Computed values

| Compound | Space group | Case | Theory | Remark | Result | measured |
|---|---|---|---|---|---|---|
| La3YGa4 | P4/mmm | neutral carbon at an interstitial site (C_i), supercell size: 32 atoms | r²SCAN | - | density of states within about 0.4 eV of the Fermi level 0.557 states/eV per atom | - |
| NaO3 | Imm2 | (010) face, 16.2 Å thick | vdW-DF | - | work function 5.3 eV | - |
| Pt3Pd2Zn4 | P-3m1 | (10-10) face, 11.1 Å thick | PBEsol | - | surface energy 1.8 J/m² | - |
| Mn2CoAl3 | P4/mmm | - | r²SCAN | - | density of states within about 0.4 eV of the Fermi level 0.433 states/eV per atom; spin polarisation near the Fermi level -30.30 %; largest spin moment on one atom 2.894 μB | - |
| LaScSe2 | R-3m | (11-20) face, 11.9 Å thick | r²SCAN+D3(BJ)+SOC | doubtful: it includes the strain energy of another functional's geometry | surface energy 1.1 J/m² | - |
| RbCuO2 | C2/c | (100) face, 6.4 Å thick | HSE06 | - | electron affinity 1.0 eV | - |
| MoReS4 | Pmmn | - | rev-vdW-DF2 | - | volume 18 Å³ per atom | - |
| TaCuGe | Pnma | (001) face, 11.1 Å thick | r²SCAN | - | surface energy 2.0 J/m² | - |
| Hf2ZrTiN2 | Amm2 | (010) face, 15.0 Å thick | PBEsol | - | surface energy 2.5 J/m² | - |
| NiAgAl2 | P4/mmm | (110) face, 10.2 Å thick | r²SCAN | - | mean distance to the nearest neighbour 2.523 Å; distance between the film's outermost nuclei 8.325 Å; shortest distance between two atoms 2.362 Å | - |
| YbGd2In3 | P-3m1 | - | mBEEF | 4f moments left out | density of states within about 0.4 eV of the Fermi level 0.596 states/eV per atom; spin polarisation near the Fermi level 5.50 %; largest spin moment on one atom 7.012 μB | - |
| YHfGe | P4/nmm | scandium substitutional on hafnium (Sc_Hf), on 1 of 8 sublattice sites | r²SCAN | - | substitution energy -0.2 eV | - |
| Ti3Zn2N | P4132 | (001) face, 5.1 Å thick | HSE06 | - | density of states within about 0.2 eV of the Fermi level 0.660 states/eV per atom | - |
| YZr2Zn | P4mm | neutral Zr vacancy (next to 1 Y, 4 Zn and 8 Zr), 32-atom cell | HSEsol | - | density of states within about 0.4 eV of the Fermi level 0.757 states/eV per atom | - |
| Ta3W3S6SbTe5 | Cm | middle dopant–dopant configuration | HSE06+D3(BJ) | doubtful: it includes the strain energy of another functional's geometry | interaction energy of the pair (negative for attraction) -0.505 eV | - |
| Bi6Sb3AsSe4 | P1 | - | PBEsol | - | density 7.864 g/cm³; mean distance to the nearest neighbour 2.857 Å; lattice constant a 7.573 Å; lattice constant b 8.404 Å; lattice constant c 8.417 Å; mean distance from Sb to its 5 nearest neighbours 3.085 Å | - |
| Sc4AuZn3 | P4/mmm | magnesium substitutional on zinc (Mg_Zn) (site 3 of 3), on 1 of 12 sublattice sites | r²SCAN+SOC | - | density of states within about 0.4 eV of the Fermi level 0.667 states/eV per atom | - |
| Li2TlCl3 | Immm | - | PET-OMat-S (machine-learned potential) | without LO-TO splitting | top optical phonon 329 cm⁻¹ | - |
| Rh2Pt | I4/mmm | (100) face, 4.1 Å thick | WC | - | density of states within about 0.2 eV of the Fermi level 2.107 states/eV per atom | - |
| TaPO5 | P4/nmm | neutral phosphorus-site vacancy (V_P), supercell size: 28 atoms | HSE06 | - | calculated widest gap near the Fermi level 1.516 eV; calculated gap between filled and empty levels 1.465 eV; net spin moment of the cell 5 μB | - |
| Ba6SSe5 | C2/m | Te substituting for Se (site 2 of 3), 1 in 15 | DD-r²SCANH | - | calculated widest gap near the Fermi level 3.484 eV; calculated gap between filled and empty levels 3.484 eV | - |
| CoPd4Ni3 | P3m1 | - | EAM (force field) | - | bulk modulus 161 GPa | - |
| Ca3SiO | Pm-3m | - | revPBE0 | - | calculated widest gap near the Fermi level 1.122 eV; calculated gap between filled and empty levels 1.122 eV | Ca3SiO (Pnma): band gap = 0.87 eV (powder, diffuse reflectance) |
| KCrO2 | C2/m | Sn substituting for Cr, 1 in 8 | TASK | doubtful: the run may have ended in a false, metastable or unconverged electronic or spin state | net spin moment of the cell 2.098 μB | - |